Computed values

r²SCAN run on RuSi26C27 in F-43m finished: formation energy = -0.23 eV/atom
r2SCAN+rVV10 run on Ru3Sr2O10 in C2/m finished: formation energy = -1.68 eV/atom
r2SCAN+rVV10 run on SnCd2SiAs4 in I-4 finished: formation energy = -0.18 eV/atom
r²SCAN run on Ru2WSi in I4/mmm finished: formation energy = -0.07 eV/atom
r2SCAN+rVV10 run on Bi2OF4 in C2/c finished: formation energy = -2.41 eV/atom
r2SCAN+rVV10 run on In5As3Se3 in Pmm2 finished: formation energy = -0.49 eV/atom
r2SCANh run on In6Bi17AsO36 in P1 finished: formation energy = -1.33 eV/atom
r²SCAN run on Cu3La4Sb8 in I-42m finished: formation energy = -0.88 eV/atom
r²SCAN run on Cu12As4S13 tennantite finished: formation energy = -0.29 eV/atom [expt.: formation enthalpy -674 kJ/mol (at 298 K, by electromotive force measurements)]
r2SCAN+D4 run on SbAs2TeSe2 in P-3m1 finished: formation energy = -0.04 eV/atom
r2SCANh run on CrVMoO7 in P-1 finished: formation energy = -2.34 eV/atom
r²SCAN run on silver tellurite in P21/c finished: formation energy = -0.64 eV/atom
r²SCAN run on Sn2Ca2BaO7 in Cmc21 finished: formation energy = -2.56 eV/atom
HSE06 run on Lu2BaO4 in Pnma finished: formation energy = -3.38 eV/atom
r2SCAN+rVV10 run on MgTbCsTe3 in Cmcm finished: formation energy = -1.47 eV/atom
r2SCAN+rVV10 run on rock salt quicklime finished: formation energy = -3.29 eV/atom [expt.: formation enthalpy -635.09 kJ/mol]
r²SCAN run on Ni2Co in Immm finished: formation energy = -0.01 eV/atom
r²SCAN run on PtLi2 in P6/mmm finished: formation energy = -0.56 eV/atom
HSE06 run on chalcopyrite-type zinc silicon phosphide finished: formation energy = -0.39 eV/atom [expt.: formation enthalpy -123.9 kJ/mol, or -0.321 eV/atom]
r2SCAN+rVV10 run on Ga2SbAs in I-42d finished: formation energy = -0.31 eV/atom
r2SCAN+U run on CoMgP4O12 in C2/c finished: formation energy = -2.46 eV/atom
r2SCAN+rVV10 run on rubidium metatitanate in Cmcm finished: formation energy = -2.68 eV/atom
r²SCAN run on Zr3Y2Ge4 in Pnma finished: formation energy = -0.97 eV/atom
r²SCAN run on Co8Ni23Cu in P4/mmm finished: formation energy = 0.03 eV/atom
r2SCANh run on Sr3N2 in Ia-3 finished: formation energy = -0.63 eV/atom [expt.: Sr3N2 (phase not stated): formation enthalpy -93.5 kcal/mol (298 K)]
r²SCAN run on Cr2BaAs2 in I4/mmm finished: formation energy = -0.74 eV/atom
r²SCAN run on SbBF8 in P21/c finished: formation energy = -2.61 eV/atom
r2SCAN+rVV10 run on GeSiTe3 in P21/c finished: formation energy = 0.01 eV/atom
r²SCAN run on Ga3PSe3 in Pmn21 finished: formation energy = -0.64 eV/atom
r²SCAN run on CsPdAs in P21/c finished: formation energy = -0.55 eV/atom
r²SCAN run on Cu2PrSi in Cmcm finished: formation energy = -0.45 eV/atom
r²SCAN run on HfSc3Si8 in Pmm2 finished: formation energy = -0.53 eV/atom